Relaxed structures from a DFT study of Ir on C's site in Si2CN4 (Aea2)

They can include metastable forms and reference structures, such as a clean host or a free molecule. Learned potentials proposed many of the starting structures, and made any amorphous part.

A periodic cell (C11IrN48Si24, charge -4, atomic moments summing to 0.8 μB), relaxed in r2SCAN with forces of up to 0.21 eV/Å left:
84
Lattice="10.9346 0 0 5.4673 -6.963 -7.2743 5.4673 6.963 -7.2743" pbc="T T T"
C 16.365 0.027 -14.403
N 14.504 -0.868 -12.036
N 19.209 -1.202 -11.89
C 19.078 -0.006 -11.924
C 13.983 0.211 -11.904
N 18.91 1.193 -11.876
N 13.55 1.325 -11.663
Si 11.453 2.827 -9.754
Si 8.711 4.139 -9.754
Si 13.119 -4.173 -9.702
Si 7.601 -4.139 -9.748
Si 10.332 -2.85 -9.73
Si 15.826 -2.827 -9.744
Si 16.883 2.845 -9.726
Si 14.186 4.183 -9.709
N 16.495 1.198 -9.565
N 10.662 -1.192 -9.454
C 10.885 -0.009 -9.54
C 16.356 -0.001 -9.492
N 11.098 1.18 -9.546
N 16.22 -1.194 -9.354
N 11.583 -3.758 -8.96
N 17.035 -3.821 -8.987
N 8.82 -3.183 -8.959
N 14.314 -3.163 -8.959
N 7.495 3.163 -9.039
N 12.96 3.188 -8.985
N 10.215 3.751 -8.999
N 15.698 3.845 -8.991
Si 5.923 -4.362 -7.292
Si 11.42 -4.12 -7.294
Si 8.653 -2.827 -7.29
Si 14.203 -2.835 -7.288
Si 7.647 2.806 -7.342
Si 13.113 2.847 -7.299
Si 10.347 4.151 -7.324
Si 15.981 4.245 -7.252
N 8.284 1.206 -7.249
N 10.812 5.796 -7.248
C 8.27 0.008 -7.145
C 13.603 -0.009 -7.072
N 13.359 1.172 -7.089
N 5.618 -5.942 -7.04
N 10.99 -5.736 -6.977
N 8.285 -1.195 -7
N 13.817 -1.196 -7.006
N 6.063 2.835 -6.717
N 15.702 -3.194 -6.557
N 10.204 -3.135 -6.555
N 11.588 3.228 -6.563
N 8.851 3.822 -6.597
N 14.343 3.774 -6.57
N 7.474 -3.806 -6.544
N 12.938 -3.773 -6.545
Ir 5.87 6.173 -6.475
N 6.732 4.844 -5.247
Si 6.133 3.151 -4.954
Si 8.417 4.422 -4.956
Si 7.64 -4.089 -4.869
Si 13.108 -4.137 -4.875
Si 10.378 -2.761 -4.881
Si 4.926 -2.729 -4.909
Si 11.353 2.931 -4.872
Si 14.183 4.128 -4.901
N 10.83 -1.146 -4.657
C 5.469 0.104 -4.65
C 10.909 0.063 -4.683
N 11.008 1.26 -4.666
N 5.235 -1.112 -4.648
N 5.693 1.277 -4.597
N 3.4 -3.162 -4.156
N 11.581 -3.758 -4.141
N 6.133 -3.707 -4.126
N 8.854 -3.061 -4.137
N 7.651 2.996 -4.079
N 12.904 3.211 -4.146
N 4.664 3.664 -4.069
N 10.164 3.875 -4.137
C 2.734 0.003 -2.271
N 2.587 1.197 -2.299
N 2.916 -1.189 -2.22
N 8.289 -1.17 -2.174
C 8.13 0.018 -2.055
N 7.931 1.194 -1.88

A periodic cell (C11IrN48Si24, charge +2, atomic moments summing to 0.8 μB), relaxed in r2SCAN with forces of up to 0.19 eV/Å left:
84
Lattice="10.9346 0 0 5.4673 -6.963 -7.2743 5.4673 6.963 -7.2743" pbc="T T T"
C 16.453 -0.023 -14.293
Ir 11.468 0.241 -13.614
N 12.932 0.959 -12.305
C 13.567 -0.098 -12.011
C 19.142 0.011 -11.858
N 14.034 -1.161 -11.797
N 19.262 -1.19 -11.809
N 19.034 1.212 -11.848
Si 15.848 -2.764 -9.757
Si 13.167 -4.167 -9.704
Si 7.693 -4.123 -9.705
Si 10.449 -2.819 -9.713
Si 11.435 2.824 -9.699
Si 16.951 2.842 -9.705
Si 14.173 4.103 -9.729
Si 8.725 4.188 -9.685
N 16.108 -1.12 -9.582
C 10.955 -0.005 -9.478
C 16.355 0.055 -9.506
N 11.088 1.193 -9.481
N 10.839 -1.204 -9.433
N 16.572 1.233 -9.382
N 11.65 -3.815 -8.962
N 17.138 -3.587 -8.974
N 8.933 -3.186 -8.971
N 14.378 -3.181 -8.954
N 12.961 3.167 -8.955
N 15.708 3.812 -8.952
N 7.512 3.209 -8.947
N 10.238 3.799 -8.946
Si 11.492 -4.174 -7.285
Si 5.978 -3.772 -7.321
Si 8.787 -2.789 -7.309
Si 14.134 -2.745 -7.3
Si 7.697 2.799 -7.292
Si 13.122 2.821 -7.28
Si 15.854 3.996 -7.265
Si 10.419 4.146 -7.271
N 16.186 -5.402 -7.142
N 8.38 -1.181 -7.062
N 13.603 -1.165 -7.117
C 8.286 0.02 -7.07
C 13.618 0.04 -7.075
N 11.112 -5.788 -6.99
N 8.199 1.221 -7.017
N 13.626 1.242 -6.985
N 10.851 5.742 -6.97
N 5.533 5.612 -6.767
N 7.495 -3.7 -6.553
N 13.007 -3.794 -6.532
N 10.262 -3.207 -6.539
N 15.694 -2.913 -6.513
N 6.151 3.055 -6.539
N 11.604 3.122 -6.532
N 8.868 3.839 -6.538
N 14.333 3.831 -6.533
Si 7.575 -4.13 -4.903
Si 13.151 -4.137 -4.85
Si 10.382 -2.883 -4.86
Si 11.504 2.731 -4.859
Si 8.796 4.07 -4.859
Si 4.897 -2.718 -4.795
Si 6.014 2.82 -4.834
Si 14.196 4.164 -4.839
C 10.879 -0.07 -4.599
N 11.183 1.099 -4.589
N 10.561 -1.235 -4.548
C 5.483 0.039 -4.469
N 5.67 1.226 -4.463
N 5.303 -1.148 -4.395
N 6.108 -3.77 -4.119
N 11.632 -3.788 -4.106
N 8.892 -3.417 -4.099
N 3.392 -3.126 -4.092
N 13.013 3.138 -4.114
N 7.526 3.23 -4.102
N 10.278 3.708 -4.117
N 4.806 3.827 -4.129
N 8.301 -1.232 -2.363
C 8.204 -0.03 -2.315
N 8.105 1.171 -2.23
N 2.897 -1.152 -2.112
C 2.672 0.031 -2.129
N 2.42 1.211 -2.056

A periodic cell (C11IrN48Si24, charge +2, atomic moments summing to 0.8 μB), relaxed in r2SCAN with forces of up to 0.14 eV/Å left:
84
Lattice="10.9346 0 0 5.4673 -6.963 -7.2743 5.4673 6.963 -7.2743" pbc="T T T"
C 16.302 0.073 -14.361
Ir 11.872 -0.282 -13.454
N 13.477 -1.028 -12.211
N 19.368 -1.224 -12.038
C 19.109 -0.045 -11.996
C 13.732 0.175 -11.925
N 18.855 1.132 -11.914
N 13.777 1.359 -11.804
N 15.668 -2.956 -11.416
Si 10.397 -2.844 -9.766
Si 16.937 2.837 -9.762
Si 8.715 4.124 -9.753
Si 7.648 -4.161 -9.741
Si 13.144 -4.103 -9.717
Si 15.85 -2.743 -9.701
Si 11.461 2.813 -9.726
Si 14.192 4.224 -9.658
N 10.728 -1.197 -9.612
C 10.913 -0.006 -9.573
C 16.399 0.031 -9.458
N 11.109 1.182 -9.504
N 16.509 1.225 -9.54
N 16.269 -1.161 -9.318
N 11.624 -3.76 -8.978
N 17.069 -3.769 -8.978
N 8.893 -3.213 -8.996
N 14.339 -3.112 -8.972
N 7.505 3.157 -8.988
N 12.974 3.185 -8.981
N 10.234 3.793 -8.999
N 15.713 3.767 -8.952
Si 11.448 -4.102 -7.299
Si 6.065 -4.033 -7.302
Si 8.775 -2.772 -7.34
Si 14.19 -2.819 -7.286
Si 7.723 2.749 -7.334
Si 13.02 2.76 -7.312
Si 15.828 3.769 -7.272
Si 10.356 4.21 -7.333
N 8.283 -1.184 -7.127
C 8.317 0.017 -7.135
N 13.221 1.108 -7.068
N 8.36 1.222 -7.088
N 10.661 5.843 -7.078
N 10.972 -5.695 -7.019
C 13.576 -0.043 -7.028
N 5.949 -5.765 -6.92
N 13.917 -1.197 -6.931
N 12.981 -3.803 -6.567
N 10.272 -3.068 -6.552
N 6.155 2.856 -6.561
N 8.821 3.856 -6.58
N 5.529 5.283 -6.603
N 7.561 -3.71 -6.522
N 15.706 -3.256 -6.54
N 11.56 3.259 -6.55
N 14.323 3.59 -6.544
Si 13.105 -4.183 -4.896
Si 4.92 -2.877 -4.864
Si 10.449 -2.672 -4.878
Si 11.386 2.931 -4.871
Si 14.179 4.083 -4.897
Si 8.678 4.203 -4.92
Si 7.739 -3.944 -4.835
Si 6.02 2.697 -4.828
N 5.286 -1.254 -4.63
N 10.87 -1.06 -4.635
C 5.535 -0.082 -4.554
C 10.875 0.147 -4.623
N 10.872 1.354 -4.548
N 5.796 1.089 -4.41
N 4.759 3.678 -4.158
N 6.187 -3.81 -4.137
N 11.617 -3.713 -4.141
N 3.423 -3.268 -4.135
N 8.915 -2.975 -4.091
N 12.92 3.205 -4.122
N 7.5 3.26 -4.123
N 2.842 -1.217 -2.262
C 2.675 -0.024 -2.268
N 2.493 1.168 -2.205
N 8.102 1.245 -2.213
C 8.252 0.054 -2.126
N 8.411 -1.137 -1.974

A periodic cell (C11IrN48Si24, charge +1), relaxed in r2SCAN with forces of up to 0.18 eV/Å left:
84
Lattice="10.9346 0 0 5.4673 -6.963 -7.2743 5.4673 6.963 -7.2743" pbc="T T T"
C 16.353 0.058 -14.297
Ir 10.425 -0.166 -13.626
N 19.858 -0.947 -12.241
C 19.227 0.109 -11.987
C 13.674 0.036 -11.852
N 13.828 -1.159 -11.828
N 13.519 1.232 -11.809
N 18.751 1.179 -11.794
Si 7.696 -4.068 -9.725
Si 13.165 -4.119 -9.682
Si 10.436 -2.792 -9.699
Si 15.877 -2.788 -9.704
Si 16.938 2.832 -9.735
Si 11.433 2.863 -9.704
Si 8.699 4.189 -9.695
Si 14.185 4.181 -9.695
N 10.761 -1.152 -9.486
C 10.91 0.044 -9.485
C 16.445 0.009 -9.508
N 16.597 1.202 -9.541
N 16.314 -1.186 -9.427
N 11.04 1.242 -9.434
N 12.952 3.223 -8.963
N 15.692 3.723 -8.963
N 10.222 3.848 -8.954
N 17.105 -3.761 -8.95
N 11.649 -3.746 -8.937
N 8.917 -3.145 -8.945
N 14.37 -3.126 -8.94
N 7.494 3.2 -8.942
Si 11.47 -4.106 -7.266
Si 5.995 -3.973 -7.26
Si 8.746 -2.801 -7.27
Si 14.183 -2.743 -7.274
Si 7.718 2.766 -7.285
Si 13.104 2.849 -7.296
Si 15.924 3.886 -7.296
Si 10.371 4.204 -7.277
C 8.274 -0.012 -7.069
C 13.576 0.032 -7.052
N 8.291 1.192 -7.119
N 11.05 -5.712 -6.985
N 8.266 -1.214 -6.968
N 13.653 -1.17 -7.003
N 13.485 1.232 -7.039
N 10.721 5.828 -6.989
N 5.287 -5.522 -6.859
N 5.795 5.402 -6.915
N 7.53 -3.798 -6.529
N 13.012 -3.792 -6.526
N 10.269 -3.103 -6.525
N 15.732 -2.969 -6.53
N 6.153 2.884 -6.517
N 11.616 3.256 -6.534
N 8.858 3.82 -6.524
N 14.386 3.755 -6.545
Si 10.375 -2.705 -4.853
Si 11.498 2.924 -4.855
Si 14.3 4.194 -4.896
Si 7.669 -4.118 -4.836
Si 13.082 -4.068 -4.846
Si 4.916 -2.772 -4.822
Si 6.041 2.747 -4.795
Si 8.725 4.182 -4.847
N 10.701 -1.066 -4.603
C 11 0.103 -4.607
N 11.311 1.27 -4.556
N 5.202 -1.172 -4.422
C 5.453 0.002 -4.418
N 5.697 1.177 -4.324
N 6.137 -3.76 -4.114
N 11.6 -3.673 -4.106
N 3.412 -3.21 -4.09
N 8.866 -3.104 -4.106
N 7.54 3.191 -4.088
N 12.985 3.448 -4.095
N 4.824 3.781 -4.107
N 10.242 3.819 -4.102
N 2.623 1.257 -2.362
C 2.717 0.054 -2.308
N 2.809 -1.148 -2.221
N 8.422 -1.157 -2.092
C 8.254 0.037 -2.146
N 8.098 1.231 -2.126

A periodic cell (C11IrN48Si24, charge +1, atomic moments summing to 1.5 μB), relaxed in r2SCAN with forces of up to 0.36 eV/Å left:
84
Lattice="10.9346 0 0 5.4673 -6.963 -7.2743 5.4673 6.963 -7.2743" pbc="T T T"
C 16.36 0.054 -14.312
Ir 10.501 -0.056 -13.297
N 19.788 -1.019 -12.219
C 19.189 0.058 -11.985
C 13.703 0.079 -11.86
N 13.813 -1.122 -11.815
N 18.728 1.137 -11.775
N 13.593 1.281 -11.841
Si 7.69 -4.07 -9.719
Si 13.16 -4.123 -9.697
Si 10.435 -2.806 -9.716
Si 15.872 -2.786 -9.7
Si 16.931 2.833 -9.722
Si 11.428 2.859 -9.72
Si 8.704 4.189 -9.716
Si 14.176 4.18 -9.686
N 10.803 -1.169 -9.533
C 10.92 0.032 -9.528
C 16.443 0.01 -9.475
N 11.018 1.233 -9.491
N 16.613 1.201 -9.491
N 16.297 -1.184 -9.403
N 17.101 -3.762 -8.95
N 8.914 -3.124 -8.956
N 7.491 3.227 -8.955
N 12.943 3.202 -8.969
N 15.677 3.718 -8.958
N 10.22 3.841 -8.962
N 11.641 -3.764 -8.947
N 14.362 -3.138 -8.947
Si 11.458 -4.116 -7.273
Si 6.035 -3.982 -7.263
Si 14.174 -2.792 -7.277
Si 8.778 -2.745 -7.284
Si 7.714 2.832 -7.293
Si 13.066 2.8 -7.305
Si 15.864 3.903 -7.287
Si 10.377 4.206 -7.286
C 13.542 -0.023 -7.054
C 8.313 0.06 -7.076
N 13.401 1.171 -7.076
N 8.281 1.264 -7.088
N 10.997 -5.709 -6.989
N 13.662 -1.22 -6.971
N 8.363 -1.141 -7.01
N 10.794 5.816 -7.014
N 5.523 5.475 -6.902
N 5.691 -5.583 -6.715
N 13.006 -3.846 -6.532
N 7.549 -3.693 -6.526
N 10.286 -3.084 -6.527
N 15.715 -3.052 -6.543
N 6.161 2.979 -6.528
N 11.587 3.223 -6.534
N 14.344 3.682 -6.54
N 8.851 3.885 -6.532
Si 14.267 4.144 -4.9
Si 7.686 -4.075 -4.847
Si 13.073 -4.108 -4.848
Si 4.909 -2.795 -4.845
Si 10.389 -2.707 -4.848
Si 6.043 2.76 -4.818
Si 11.47 2.915 -4.848
Si 8.718 4.221 -4.847
N 10.749 -1.083 -4.574
C 10.997 0.097 -4.58
N 5.177 -1.178 -4.498
C 5.454 -0.008 -4.5
N 11.261 1.274 -4.522
N 5.728 1.162 -4.423
N 6.148 -3.747 -4.121
N 11.592 -3.704 -4.105
N 3.411 -3.243 -4.104
N 8.87 -3.068 -4.101
N 7.533 3.214 -4.098
N 12.964 3.409 -4.092
N 4.802 3.75 -4.116
N 10.234 3.845 -4.104
N 2.842 -1.141 -2.264
C 2.738 0.061 -2.311
N 2.642 1.264 -2.326
N 8.102 1.226 -2.153
C 8.247 0.03 -2.136
N 8.403 -1.165 -2.044

A periodic cell (C11IrN48Si24, atomic moments summing to 0.7 μB), relaxed in r2SCAN with forces of up to 0.19 eV/Å left:
84
Lattice="10.9346 0 0 5.4673 -6.963 -7.2743 5.4673 6.963 -7.2743" pbc="T T T"
C 16.398 0.01 -14.305
N 19.277 -1.213 -11.971
C 13.651 0.04 -11.876
C 19.173 -0.012 -11.928
N 13.561 1.247 -11.854
N 13.75 -1.162 -11.834
N 19.068 1.187 -11.831
Si 13.115 -4.27 -9.703
Si 7.679 -4.07 -9.683
Si 10.444 -2.784 -9.706
Si 15.801 -2.784 -9.71
Si 16.995 2.714 -9.711
Si 11.448 2.877 -9.704
Si 8.709 4.207 -9.692
Si 14.269 4.159 -9.654
N 10.81 -1.152 -9.45
C 10.975 0.043 -9.469
C 16.383 -0.037 -9.466
N 16.92 1.042 -9.462
N 15.847 -1.118 -9.414
N 11.143 1.238 -9.426
N 11.63 -3.78 -8.941
N 17.146 -3.539 -8.949
N 14.37 -3.349 -8.932
N 8.931 -3.14 -8.945
N 7.511 3.233 -8.936
N 12.938 3.318 -8.941
N 15.684 3.49 -8.936
N 10.222 3.825 -8.945
N 16.325 -5.513 -7.279
Si 11.459 -4.146 -7.267
Si 6.009 -3.916 -7.294
Si 14.157 -2.854 -7.295
Si 8.77 -2.777 -7.268
Si 7.721 2.815 -7.277
Si 13.083 2.791 -7.298
Si 15.868 3.869 -7.274
Si 10.394 4.168 -7.262
C 13.536 -0.058 -7.192
N 13.408 1.14 -7.212
N 13.64 -1.258 -7.136
C 8.329 0.038 -7.079
N 8.308 1.242 -7.106
N 5.38 5.504 -7.073
N 11.018 -5.752 -7.002
N 8.366 -1.165 -6.996
N 10.842 5.771 -6.991
N 12.989 -3.848 -6.517
N 7.523 -3.719 -6.514
N 10.27 -3.146 -6.505
N 15.699 -3.032 -6.509
N 6.18 2.97 -6.512
N 11.59 3.159 -6.517
N 14.357 3.617 -6.497
N 8.865 3.857 -6.518
Si 14.212 4.116 -4.863
Si 13.152 -4.172 -4.84
Si 7.675 -4.094 -4.835
Si 4.914 -2.769 -4.817
Si 10.43 -2.803 -4.825
Si 6.003 2.781 -4.815
Si 11.453 2.832 -4.831
Si 8.699 4.18 -4.838
N 10.891 -1.198 -4.551
C 10.976 0.007 -4.567
C 5.419 0.018 -4.486
N 5.496 1.218 -4.454
N 11.069 1.21 -4.52
N 5.323 -1.182 -4.449
N 6.137 -3.771 -4.115
N 11.617 -3.842 -4.103
N 3.394 -3.144 -4.093
N 8.88 -3.082 -4.08
N 7.523 3.151 -4.094
N 12.982 3.181 -4.093
N 4.806 3.824 -4.112
N 10.237 3.831 -4.11
N 7.759 0.987 -2.366
N 2.899 -1.116 -2.18
C 2.679 0.069 -2.151
N 2.449 1.253 -2.064
N 8.908 -1.128 -1.871
C 8.539 0.147 -1.853
Ir 10.118 0 -0.593

A periodic cell (C11IrN48Si24, atomic moments summing to 2.3 μB), relaxed in r2SCAN with forces of up to 0.33 eV/Å left:
84
Lattice="10.9346 0 0 5.4673 -6.963 -7.2743 5.4673 6.963 -7.2743" pbc="T T T"
C 16.402 0.01 -14.315
N 19.26 -1.207 -11.935
C 13.666 0.048 -11.879
C 19.158 -0.006 -11.914
N 13.777 -1.153 -11.848
N 19.046 1.193 -11.83
N 13.571 1.252 -11.837
Si 13.1 -4.179 -9.715
Si 7.665 -4.097 -9.684
Si 10.411 -2.785 -9.71
Si 15.819 -2.808 -9.701
Si 16.996 2.725 -9.717
Si 11.45 2.861 -9.715
Si 14.254 4.118 -9.672
Si 8.722 4.194 -9.699
N 10.785 -1.159 -9.45
C 10.954 0.035 -9.476
C 16.412 -0.045 -9.463
N 16.897 1.058 -9.463
N 15.928 -1.148 -9.405
N 11.129 1.227 -9.437
N 11.614 -3.77 -8.945
N 17.111 -3.645 -8.945
N 14.359 -3.325 -8.928
N 8.905 -3.145 -8.949
N 7.516 3.231 -8.941
N 12.942 3.28 -8.945
N 15.687 3.521 -8.946
N 10.234 3.813 -8.949
Si 11.454 -4.137 -7.267
Si 5.984 -4.02 -7.267
Si 8.742 -2.788 -7.271
Si 14.167 -2.831 -7.282
Si 7.717 2.816 -7.281
Si 13.104 2.804 -7.291
Si 15.893 3.932 -7.285
Si 10.398 4.163 -7.271
C 13.554 -0.038 -7.153
N 13.626 -1.24 -7.122
C 8.312 0.034 -7.067
N 8.28 1.238 -7.081
N 13.462 1.163 -7.143
N 5.45 5.556 -7.127
N 11.038 -5.753 -7.015
N 5.424 -5.591 -7.002
N 8.361 -1.169 -6.993
N 10.838 5.772 -7.008
N 12.988 -3.838 -6.526
N 7.515 -3.734 -6.513
N 10.253 -3.151 -6.512
N 15.71 -3.012 -6.527
N 6.176 2.992 -6.517
N 11.603 3.17 -6.521
N 14.366 3.684 -6.515
N 8.871 3.852 -6.524
Si 14.207 4.133 -4.863
Si 13.149 -4.166 -4.847
Si 7.665 -4.099 -4.841
Si 4.913 -2.767 -4.834
Si 10.426 -2.802 -4.834
Si 6.002 2.796 -4.823
Si 11.457 2.831 -4.838
Si 8.718 4.194 -4.848
N 10.879 -1.196 -4.555
C 10.97 0.008 -4.577
N 5.314 -1.175 -4.45
C 5.445 0.021 -4.479
N 11.063 1.21 -4.536
N 5.575 1.217 -4.423
N 6.135 -3.758 -4.117
N 11.615 -3.832 -4.11
N 3.397 -3.149 -4.102
N 8.879 -3.089 -4.094
N 7.52 3.191 -4.103
N 12.981 3.181 -4.096
N 4.795 3.812 -4.113
N 10.24 3.819 -4.107
N 7.833 1.071 -2.335
N 2.917 -1.137 -2.175
C 2.705 0.049 -2.159
N 2.5 1.236 -2.092
C 8.421 0.041 -2.034
N 8.794 -1.158 -1.905
Ir 10.071 0.027 -0.553

A periodic cell (C11IrN48Si24, charge -1), relaxed in r2SCAN with forces of up to 0.19 eV/Å left:
84
Lattice="10.9346 0 0 5.4673 -6.963 -7.2743 5.4673 6.963 -7.2743" pbc="T T T"
C 16.44 -0.003 -14.363
Ir 10.504 0.59 -13.903
N 13.916 -1.192 -11.913
C 13.72 -0.003 -11.9
N 19.296 -1.252 -11.831
N 13.535 1.186 -11.815
C 18.929 -0.115 -11.697
N 18.553 1.024 -11.53
Si 16.971 2.802 -9.766
Si 14.272 4.16 -9.754
Si 7.69 -4.201 -9.71
Si 13.181 -4.12 -9.724
Si 10.419 -2.812 -9.719
Si 15.933 -2.831 -9.715
Si 11.529 2.843 -9.737
Si 8.76 4.085 -9.734
N 10.731 -1.169 -9.454
N 16.367 -1.207 -9.489
C 10.96 0.015 -9.509
C 16.419 0.002 -9.482
N 11.184 1.2 -9.498
N 16.465 1.207 -9.414
N 11.661 -3.756 -8.983
N 17.107 -3.85 -8.958
N 8.908 -3.214 -8.977
N 14.399 -3.145 -8.978
N 7.558 3.106 -8.978
N 13.043 3.208 -8.984
N 10.29 3.772 -8.974
N 15.783 3.819 -9.001
Si 5.946 -4.231 -7.254
Si 11.513 -4.135 -7.308
Si 8.737 -2.868 -7.297
Si 14.228 -2.773 -7.296
Si 7.701 2.792 -7.298
Si 13.22 2.864 -7.309
Si 10.45 4.133 -7.304
Si 15.962 4.256 -7.329
N 5.469 5.897 -7.171
N 11.153 -5.776 -7.082
N 13.73 -1.165 -7.089
C 13.68 0.04 -7.084
N 8.333 -1.242 -7.033
C 8.183 -0.044 -7.048
N 8.026 1.153 -7.002
N 13.618 1.244 -7.023
N 10.791 5.767 -7.039
N 7.53 -3.864 -6.563
N 13.012 -3.775 -6.563
N 10.27 -3.2 -6.567
N 15.795 -2.982 -6.585
N 6.204 3.222 -6.556
N 11.694 3.193 -6.555
N 8.947 3.739 -6.551
N 14.43 3.843 -6.564
N 14.936 -5.32 -5.776
Si 13.31 -4.344 -4.924
Si 7.715 -4.157 -4.878
Si 10.49 -2.859 -4.889
Si 4.968 -2.781 -4.87
Si 6.048 2.846 -4.889
Si 11.517 2.8 -4.885
Si 8.793 4.138 -4.882
Si 14.244 4.112 -4.875
N 10.805 -1.207 -4.672
C 10.966 -0.016 -4.689
N 11.114 1.182 -4.658
C 5.458 0.031 -4.601
N 5.681 1.215 -4.65
N 5.221 -1.146 -4.487
N 11.722 -3.792 -4.158
N 6.226 -3.715 -4.125
N 3.486 -3.259 -4.114
N 8.957 -3.198 -4.148
N 13.038 3.115 -4.126
N 7.56 3.197 -4.128
N 4.824 3.788 -4.121
N 10.305 3.773 -4.125
N 8.394 -1.175 -2.268
C 8.241 0.02 -2.257
N 2.887 -1.256 -2.19
C 2.74 -0.061 -2.204
N 2.602 1.138 -2.162
N 8.066 1.213 -2.204

A periodic cell (C11IrN48Si24, charge -2, atomic moments summing to 0.8 μB), relaxed in r2SCAN with forces of up to 0.31 eV/Å left:
84
Lattice="10.9346 0 0 5.4673 -6.963 -7.2743 5.4673 6.963 -7.2743" pbc="T T T"
C 16.407 -0.01 -14.365
Ir 11.747 -0.028 -13.513
C 13.265 -0.066 -12.231
N 19.253 -1.231 -11.868
C 19.109 -0.034 -11.906
N 13.461 1.188 -11.862
N 18.929 1.154 -11.863
N 13.956 -1.093 -11.807
Si 7.643 -4.171 -9.705
Si 13.141 -4.143 -9.732
Si 15.862 -2.856 -9.722
Si 10.391 -2.833 -9.732
Si 11.448 2.83 -9.75
Si 16.92 2.761 -9.727
Si 8.696 4.112 -9.717
Si 14.203 4.121 -9.725
N 10.727 -1.194 -9.49
C 16.449 -0.066 -9.49
C 10.921 -0.003 -9.543
N 16.639 1.121 -9.485
N 11.096 1.189 -9.509
N 16.301 -1.258 -9.407
N 11.621 -3.784 -8.973
N 17.064 -3.833 -8.957
N 8.877 -3.197 -8.977
N 14.346 -3.183 -8.965
N 7.487 3.149 -8.963
N 12.938 3.219 -8.967
N 10.208 3.747 -8.967
N 15.674 3.657 -8.965
Si 11.471 -4.152 -7.299
Si 8.73 -2.831 -7.298
Si 14.167 -2.777 -7.305
Si 7.676 2.789 -7.282
Si 13.117 2.843 -7.303
Si 15.93 4.032 -7.286
Si 10.363 4.135 -7.298
Si 5.933 -4.089 -7.232
N 8.439 -1.186 -7.053
N 13.581 -1.193 -7.126
C 8.333 0.011 -7.101
C 13.556 0.013 -7.116
N 8.262 1.212 -7.093
N 5.816 5.455 -7.111
N 10.8 5.757 -7.105
N 11.105 -5.78 -7.043
N 13.511 1.216 -7.046
N 5.303 -5.499 -6.611
N 15.709 -2.921 -6.569
N 14.354 3.783 -6.553
N 12.989 -3.803 -6.546
N 7.483 -3.7 -6.544
N 10.248 -3.198 -6.549
N 6.116 2.891 -6.548
N 11.599 3.18 -6.542
N 8.853 3.812 -6.542
Si 7.642 -4.194 -4.885
Si 13.125 -4.182 -4.875
Si 10.383 -2.853 -4.867
Si 4.895 -2.776 -4.862
Si 11.438 2.811 -4.865
Si 14.196 4.119 -4.875
Si 8.702 4.269 -4.859
Si 6.018 2.773 -4.842
N 10.801 -1.226 -4.618
C 10.94 -0.029 -4.649
N 11.084 1.168 -4.629
N 5.125 -1.149 -4.459
C 5.427 0.014 -4.458
N 5.719 1.179 -4.367
N 11.605 -3.823 -4.127
N 6.144 -3.691 -4.118
N 3.392 -3.213 -4.12
N 8.863 -3.166 -4.131
N 7.515 3.205 -4.121
N 12.965 3.152 -4.12
N 4.77 3.746 -4.128
N 10.224 3.766 -4.122
N 2.872 -1.222 -2.198
N 8.455 -1.192 -2.156
C 2.715 -0.029 -2.218
C 8.253 -0.003 -2.204
N 2.587 1.169 -2.213
N 8.047 1.186 -2.208

A periodic cell (C11IrN48Si24, charge -3, atomic moments summing to 1.6 μB), relaxed in r2SCAN with forces of up to 0.22 eV/Å left:
84
Lattice="10.9346 0 0 5.4673 -6.963 -7.2743 5.4673 6.963 -7.2743" pbc="T T T"
C 16.384 0.045 -14.278
C 13.633 0.012 -11.883
N 13.533 1.214 -11.869
N 13.736 -1.191 -11.826
C 19.135 -0.004 -11.653
N 18.882 1.186 -11.735
N 19.338 -1.177 -11.459
Si 7.725 -3.989 -9.756
Si 10.478 -2.802 -9.713
Si 15.877 -2.768 -9.678
Si 11.441 2.829 -9.722
Si 16.961 2.872 -9.672
Si 8.759 4.239 -9.709
Si 13.2 -4.322 -9.628
N 10.841 1.238 -9.611
Si 14.152 4.182 -9.623
C 10.883 0.031 -9.549
N 10.915 -1.171 -9.435
N 16.071 -1.099 -9.419
C 16.429 0.051 -9.441
N 16.78 1.205 -9.402
N 17.178 -3.618 -8.955
N 12.964 3.04 -8.95
N 11.668 -3.778 -8.926
N 14.392 -3.214 -8.938
N 8.962 -3.105 -8.932
N 7.531 3.308 -8.936
N 15.677 3.683 -8.899
N 10.265 3.85 -8.943
Si 6.049 -4.169 -7.306
Si 11.486 -4.123 -7.258
Si 14.243 -2.901 -7.262
Si 8.782 -2.76 -7.261
N 12.697 0.801 -7.333
Si 13.017 2.492 -7.292
Si 7.694 2.908 -7.272
Si 10.433 4.183 -7.259
Ir 15.335 6.874 -7.343
N 5.688 -5.77 -7.177
C 13.291 -0.238 -7.152
Si 15.616 3.743 -7.179
C 8.272 0.077 -7.077
N 8.147 1.276 -7.1
N 10.973 -5.713 -6.952
N 8.4 -1.122 -7.007
N 10.816 5.807 -6.972
N 13.856 -1.28 -6.927
N 13.007 -3.838 -6.49
N 7.563 -3.722 -6.522
N 15.768 -3.163 -6.528
N 10.302 -3.095 -6.498
N 6.201 3.197 -6.495
N 11.615 3.189 -6.518
N 8.908 3.856 -6.501
N 14.953 5.143 -6.479
N 14.404 2.789 -6.397
Si 14.331 4.251 -5.052
Si 7.702 -4.104 -4.851
Si 4.956 -2.811 -4.865
Si 13.148 -4.169 -4.807
Si 10.406 -2.751 -4.806
Si 6.059 2.814 -4.813
Si 11.524 2.914 -4.82
Si 8.732 4.156 -4.804
N 5.289 -1.191 -4.57
N 10.777 -1.111 -4.565
C 5.511 -0.006 -4.606
C 10.948 0.086 -4.556
N 5.717 1.175 -4.6
N 11.132 1.278 -4.509
N 6.183 -3.75 -4.108
N 11.641 -3.71 -4.068
N 3.446 -3.174 -4.093
N 8.91 -3.165 -4.061
N 7.585 3.114 -4.057
N 13.025 3.337 -4.137
N 4.833 3.768 -4.089
N 10.277 3.874 -4.093
C 2.788 0.122 -2.267
N 2.633 1.315 -2.267
N 8.236 -1.212 -2.174
N 2.962 -1.078 -2.231
N 7.997 1.085 -1.986
C 8.531 -0.057 -1.61
